DFT results

Q: What does PBEsol give for BaPtZnIn [R3m, no. 160] (-0.75% strain applied along the [0001] axis)?
A: The cell volume per atom is 25.7 Å^3/atom.

Q: What does MACE-MPA-0 (machine-learned potential) give for CsYIn$_2$Br$_6$ [R3, no. 146]?
A: The cell volume per atom is 44.3 Å^3/atom.

Q: What does vdW-DF give for Y$_4$Se$_3$SCl$_4$ [Fmm2, no. 42]?
A: The cell volume per atom is 30.1 Å^3/atom.

Q: What does PBEsol give for ordered BeS$_{0.5}$Se$_{0.5}$ [P$\bar{4}$m2, no. 115] (-1.6% strain applied along the [110] axis)?
A: The cell volume per atom is 15.4 Å^3/atom.

Task: estimate the r²SCAN result for SrPdAuGe$_2$ [F222, no. 22].
Answer: cell volume per atom 20.6 Å^3/atom

Task: estimate the HSE06+D3 result for MgBr$_2$ [R$\bar{3}$m, no. 166].
Answer: cell volume per atom 27.4 Å^3/atom

Task: estimate the PBEsol result for intermetallic MgLaAu2Zn2 [P-3m1].
Answer: cell volume per atom 19.9 Å^3/atom

Task: estimate the HSE06 result for KZn2BO3Br2 [R32].
Answer: cell volume per atom 22.9 Å^3/atom

Task: estimate the MS1 result for TiMo$_2$Ir [F$\bar{4}$3m, no. 216].
Answer: cell volume per atom 15.1 Å^3/atom

Task: estimate the HISS+SOC result for Hf$_2$Al [I4/mmm, no. 139].
Answer: cell volume per atom 20.1 Å^3/atom

When unstrained In2S3 (R-3c) is measured, the volume is 21.83 Å³/atom (diffraction).
Task: estimate the PBEsol result for In2S3 [Imm2] (-1% uniaxial strain along [100]).
Answer: cell volume per atom 25.4 Å^3/atom

Q: What does optB86b-vdW give for Mg$_2$Y$_3$Sn [P$\bar{3}$m1, no. 164]?
A: The cell volume per atom is 26.1 Å^3/atom.

Task: estimate the r2SCAN+D3(BJ)-ATM result for In5SnBiSb2Te [P1].
Answer: cell volume per atom 35.9 Å^3/atom

Task: estimate the PBEsol result for TaW$_4$ [R$\bar{3}$m, no. 166].
Answer: cell volume per atom 16.0 Å^3/atom

Task: estimate the MS0 result for Ga4SnSb2Te [I-42m] (at 8 GPa).
Answer: cell volume per atom 25.8 Å^3/atom

Task: estimate the PET-OMat-S (machine-learned potential) result for SrLaYAg [P4mm, no. 99].
Answer: cell volume per atom 33.7 Å^3/atom

In experiments on GeCl4 (P21/c) at ambient pressure, the volume is 29.76 Å³/atom (193 K, diffraction).
Q: What does r2SCAN+D3(BJ) give for GeCl4 [C2/c] (at 3 GPa)?
A: The cell volume per atom is 23.5 Å^3/atom.

Q: What does HSE06 give for SrNiCu$_2$ [R3m, no. 160]?
A: The cell volume per atom is 19.6 Å^3/atom.

Task: estimate the PBEsol result for ordered AuAlS$_{0.5}$Se$_{1.5}$ [C2, no. 5].
Answer: cell volume per atom 22.4 Å^3/atom

Q: What does r²SCAN give for YCoAl$_2$ [Cmcm, no. 63] (+1% strain applied along the [100] axis)?
A: The cell volume per atom is 17.7 Å^3/atom.

Experiment gives unstrained TiPdGe (P-62m) a volume of 15.52 Å³/atom (293 K, diffraction).
Task: estimate the r²SCAN result for TiPdGe [P$\bar{6}$2m, no. 189] (+0.5% strain applied along the [11$\bar{2}$0] axis).
Answer: cell volume per atom 15.6 Å^3/atom

Q: What does r²SCAN give for ordered Sr$_{0.5}$Ca$_{0.5}$Fe$_2$Ge$_2$ [Cmmm, no. 65]?
A: The cell volume per atom is 18.3 Å^3/atom.

Q: What does HSE06 give for Ti$_3$Mo$_5$ [C2, no. 5]?
A: The cell volume per atom is 15.5 Å^3/atom.

Task: estimate the r²SCAN result for Sc2InAl2N5 [R-3m] (-2.4% biaxial strain in the (0001) plane).
Answer: cell volume per atom 10.0 Å^3/atom

Q: What does r²SCAN give for ordered In$_{0.4}$Ga$_{0.6}$As$_{0.6}$Sb$_{0.4}$ [R3m, no. 160]?
A: The cell volume per atom is 27.5 Å^3/atom.

Task: estimate the r²SCAN result for Ba2TaSnO6 [P4/mmm] (-0.75% uniaxial strain along [110]).
Answer: cell volume per atom 14.5 Å^3/atom

Q: What does r²SCAN give for AgCu$_2$Cl$_4$ [I$\bar{4}$, no. 82]?
A: The cell volume per atom is 23.4 Å^3/atom.

Task: estimate the r²SCAN result for PdAgO2 [C2/m].
Answer: cell volume per atom 13.6 Å^3/atom

Q: What does rVV10 give for In4SeS3 [Pm]?
A: The cell volume per atom is 28.3 Å^3/atom.

Q: What does OFR2 give for OsRuP$_4$ [P2/m, no. 10]?
A: The cell volume per atom is 14.6 Å^3/atom.

Q: What does HSE06 give for ordered Ba$_{0.5}$Ca$_{0.5}$Ag$_2$Si$_2$ [Cmmm, no. 65]?
A: The cell volume per atom is 20.6 Å^3/atom.

Task: estimate the vdW-DF-cx result for PdGeSi [I4mm, no. 107].
Answer: cell volume per atom 15.8 Å^3/atom